Calculated properties

Q: What does SG4 give for BaSrMgAs₂ [Cmc2₁]?
A: The theoretical band gap is 0.8 eV.

Q: What does HSE06 give for SbO₂ (antimony tetroxide) [C2/c] (on the lattice of BiO2)?
A: The theoretical band gap is 2.8 eV.
As measured, unstrained SbO2 (phase not stated) has an optical gap of 2.95 eV (UV spectroscopy).

Q: What does HSE06 give for CsInTe₂ [C2]?
A: The theoretical band gap is 2.3 eV.
As measured, CsInTe2 (I4/mcm) has a band gap of 2.16 eV.

Q: What does HSE06 give for La₂TiNbGe₂ [P4̄m2] (-1% biaxial strain in the (001) plane)?
A: The theoretical band gap is 0.0 eV.

Q: What does HSE06 give for TiZrVSe₆ [R3] (on the lattice of TiZrSnSe6)?
A: The theoretical band gap is 0.0 eV.

Task: estimate the LDA result for Rb2Ca2SbBi [P4mm] (-1.5% uniaxial strain along [100]).
Answer: theoretical band gap 1.4 eV

Task: estimate the DD-r2SCANH result for CsTaN₂ [I4̄2d].
Answer: theoretical band gap 3.5 eV
When CsTaN2 (Fd-3m) is measured, the band gap is 2.2 eV (powder, diffuse reflectance).

Task: estimate the SCAN result for Ca₃Sn₂PbSe₆ [C2/m].
Answer: theoretical band gap 0.2 eV

Task: estimate the LDA result for CdSnN2 [I-42d].
Answer: theoretical band gap 0.0 eV

Q: What does PBEsol give for Ta₈Ga [I4/mmm]?
A: The theoretical band gap is 0.0 eV.

Task: estimate the HSE06 result for LaTaSi₃ [P6₃/mmc].
Answer: theoretical band gap 0.0 eV

Task: estimate the HSE06 result for PbTiO₃ (lead titanate) [Imma].
Answer: theoretical band gap 3.0 eV

Task: estimate the TASK result for AgTaCl₆ [R3̄] (at 1.5 GPa).
Answer: theoretical band gap 2.6 eV

Task: estimate the SCAN result for Co₇Al [Fm3̄m].
Answer: theoretical band gap 0.0 eV

Task: estimate the DD-RSH-CAM result for SrSnBr₆ [Fm3̄m].
Answer: theoretical band gap 3.7 eV

Q: What does LDA give for Zr2SSeTe2 [R3m]?
A: The theoretical band gap is 0.2 eV.

Task: estimate the PBEsol result for WRe₃S₆Te₂ [P3m1].
Answer: theoretical band gap 0.0 eV

Q: What does rVV10 give for Na2TeI6 [P-31m] (on the lattice of Ag2TeI6)?
A: The theoretical band gap is 1.3 eV.

Task: estimate the DD-PBE0 result for Mg₂GeO₄ (magnesium orthogermanate) [Cmc2₁].
Answer: theoretical band gap 6.5 eV
When Mg2GeO4 (spinel, Fd-3m) is measured, the optical gap is 5.1 eV (film, spectroscopic ellipsometry).

Q: What does HSE06 give for ZrRh2Pd [P4/mmm]?
A: The theoretical band gap is 0.0 eV.

Task: estimate the r2SCANh result for K2PbSe2 [P-3m1].
Answer: theoretical band gap 1.9 eV

Q: What does HSE12s give for MoIr [Cmmm] (remark: doubtful: it relaxed to a cell whose proportions differ from the given one's by over 8%)?
A: The theoretical band gap is 0.0 eV.
In experiments on MoIr (Pmma), the band gap is 0 eV (a metal, no gap).

Q: What does HSE06 give for YSF (yttrium fluorosulfide) [Pnma] (-3% biaxial strain in the (001) plane)?
A: The theoretical band gap is 4.0 eV.

Task: estimate the r2SCAN+SOC result for BaCu2Sn2 [C2/m].
Answer: theoretical band gap 0.0 eV